In experiments on unstrained Al4C3 (R-3m), the volume is 11.42 Å³/atom (diffraction). We ran SevenNet-l3i5 (machine-learned potential) on rhombohedral Al$_{4}$C$_{3}$ ((11$\bar{2}$0)-plane biaxial strain: +2.4%) and found that its volume is 12.1 Å³ per atom.

When WIr$_{3}$O$_{8}$ (space group P2/m, No. 10) is calculated with PET-OMat-S (machine-learned potential), the shear modulus (Hill average) is 91.63 GPa, the Young's modulus (Hill average) is 245.4 GPa, the Poisson's ratio (Hill average) is 0.339, the longitudinal speed of sound in a polycrystal is 5.869 km/s, the transverse speed of sound in a polycrystal is 2.897 km/s and the elastic Debye temperature is 432.0 K.

In the lab, unstrained SiC (R3m) shows a volume of 10.35 Å³/atom (diffraction). We ran SevenNet-0 (machine-learned potential) on 4H-SiC ((0001)-plane biaxial strain: +1.5%) and found that its volume is 10.7 Å³ per atom.

We ran DFT-PBE on MgRhAs2 (space group R3m) and found that its density of states within about 0.2 eV of the Fermi level is 0.578 states/eV per atom and its mean Fermi velocity is 4.566 10⁵ m/s.

We ran PET-OMAD-S+D3(BJ) (machine-learned potential) on Sr$_{2}$Br$_{3}$I (space group P$\bar{6}$m2, No. 187) (remark: without LO-TO splitting) and found that its highest zone-center phonon is 188 cm⁻¹.

We ran HSE06@PBE on MgPbS$_{2}$ (space group Pmmn, No. 59) (+2% axial strain along [100] at fixed cross-section) and found that its calculated band gap is 1.76 eV.

We ran DFT-PBEsol on Cs2KScI6 (space group Fm-3m) and found that its volume is 45.7 Å³ per atom.

When cubic KNbO$_{3}$ (+1.2% [111] uniaxial strain) is calculated with DFT-PBE, the energy relative to the unstrained cell is 1.306 meV/atom and the uniaxial stress, positive in tension is 2.853 GPa.

When Ni (Fm-3m) is measured, the volume is 10.94 Å³/atom (293 K, diffraction). When Ni is calculated with DFT-PBE, the volume is 10.9 Å³ per atom.

We ran PBE+D3(BJ) on HfZrS4 (space group P-3m1) (at 2 GPa) and found that its lowest optical phonon at the zone centre (negative if imaginary) is 37.38 cm⁻¹.

When VFe$_{2}$Be (space group Fm$\bar{3}$m, No. 225) is calculated with DFT-PBEsol, the density of states within about 0.2 eV of the Fermi level is 0.835 states/eV per atom, the mean Fermi velocity is 2.388 10⁵ m/s, the spin polarisation near the Fermi level is -62.84 %, the largest spin moment on one atom is 0.525 μB, the Drude plasma energy (mean over directions) is 3.988 eV and the resistivity times mean free path, ρλ (mean over directions) is 8.888 10⁻¹⁶ Ω m².

When SrCaCu2Se4 (space group P4/mmm) is calculated with PBE+D3, the density of states within about 0.2 eV of the Fermi level is 0.315 states/eV per atom.

When InAlN$_{2}$ (space group Cm, No. 8) ((001)-plane biaxial strain: +1.6%) is calculated with DFT-PBEsol, the volume is 13.1 Å³ per atom.

When Ag$_{2}$Cd (space group P6$_{3}$/mmc, No. 194) is calculated with DFT-PBEsol, the volume is 18.7 Å³ per atom.

When CdZn$_{5}$SeTe$_{5}$ (space group P3m1, No. 156) ((11$\bar{2}$0)-plane biaxial strain: +2.4%) is calculated with PET-OMAD-S (machine-learned potential), the energy relative to the unstrained cell is 8.727 meV/atom and the mean in-plane stress, positive in tension is 2.045 GPa.

When Al$_{2}$AsSb (space group R3m, No. 160) ((0001)-plane biaxial strain: -1.6%) is calculated with DFT-PBE, the hole mass (harmonic mean over directions) is 0.193 m_e, the energy relative to the unstrained cell is 5.548 meV/atom and the mean in-plane stress, positive in tension is -2.092 GPa.

When Ag$_{2}$CuSn (space group Pmn2$_{1}$, No. 31) ((001)-plane biaxial strain: -2.4%) is calculated with DFT-PBEsol, the longest distance from Cu to its first shell of neighbours is 3.041 Å and the strain normal to the (001) plane is 3.899 %.

We ran rev-vdW-DF2 on SnCd$_{3}$Se$_{2}$Te$_{2}$ (space group P4mm, No. 99) and found that its density of states within about 0.2 eV of the Fermi level is 0.277 states/eV per atom.

We ran DFT-PBEsol on NiZnSn2 (space group P-3m1) and found that its formation energy is -0.19 eV per atom.

When InAl$_{3}$AsBi$_{3}$ (space group Cm, No. 8) is calculated with DFT (r2SCAN), the volume is 30.9 Å³ per atom.

We ran SevenNet-0 (machine-learned potential) on FeAsI (space group Pmn2$_{1}$, No. 31) (remark: without LO-TO splitting) and found that its highest zone-center phonon is 277 cm⁻¹.

We ran PBE+U on Na2CoGaF7 (space group Imma) and found that its formation energy is -2.84 eV per atom.

When W2N (space group P-31m) is calculated with DFT (r2SCAN), the density of states within about 0.2 eV of the Fermi level is 0.518 states/eV per atom.

We ran DFT-PBEsol on shandite Ni$_{3}$Sn$_{2}$S$_{2}$ ((11$\bar{2}$0)-plane biaxial strain: +1%) and found that its density of states within about 0.2 eV of the Fermi level is 0.522 states/eV per atom, its energy relative to the unstrained cell is 1.444 meV/atom and its mean in-plane stress, positive in tension is 1.481 GPa.

In the lab, Sc6RhTe2 (P-62m) shows a volume of 22.00 Å³/atom (diffraction). We ran DFT-PBEsol on Sc$_{6}$RhTe$_{2}$ (space group P$\bar{6}$2m, No. 189) and found that its volume is 21.3 Å³ per atom.

We ran PBE+D3(BJ) on SnTe$_{2}$ (space group P$\bar{3}$m1, No. 164) and found that its volume is 30.3 Å³ per atom.

When SrAl$_{2}$Si$_{2}$ (space group P$\bar{3}$m1, No. 164) (under 6 GPa pressure) is calculated with DFT-PBE, the volume is 21.0 Å³ per atom.

We ran GFN1-xTB (tight binding) on SnGeSi$_{4}$ (space group P3m1, No. 156) and found that its shear modulus (Hill average) is 31.65 GPa, its Young's modulus (Hill average) is 82.85 GPa, its elastic constant C11 is 114.6 GPa, its elastic constant C12 is 49.92 GPa, its elastic constant C13 is 44.88 GPa and its elastic constant C33 is 143.0 GPa.

When TiVCSn (space group P3m1, No. 156) (lattice fixed to that of GeVCSn) is calculated with DFT (LDA), the calculated band gap is 0.00 eV.

We ran DFT-PBE on wurtzite BN (remark: doubtful: it includes the strain energy of another functional's geometry) and found that its energy relative to the P63/mmc structure is 75.13 meV/atom.

In the lab, Te (P3221) shows a bulk modulus of 23 GPa (298 K). We ran DFT-PBEsol on trigonal Te (space group P3221) and found that its bulk modulus is 39 GPa.

When Na$_{2}$MgZn (space group P6$_{3}$/mmc, No. 194) is calculated with PET-MAD-S 1.6 (machine-learned potential), the lowest optical phonon at the zone centre (negative if imaginary) is 54.72 cm⁻¹.